triclinic PdInF₆ (space group P1̄) by SevenNet-0 (machine-learned potential) -> average volume per atom 14.5 Å³/atom
tetragonal Hf₃Mo₂C₃N₂ (space group I4/mmm) by SevenNet-0 (machine-learned potential) -> softest optical mode frequency at q = 0 (negative if unstable) 41.47 cm^-1
monoclinic AsSF (space group P2₁) by HSE06+D3(BJ) -> E_f -1.03 eV/atom
AgGaO2 (space group Pna21) by r²SCAN -> average volume per atom 13.7 Å³/atom; vs measured: volume 13.59 Å³/atom (293 K, diffraction)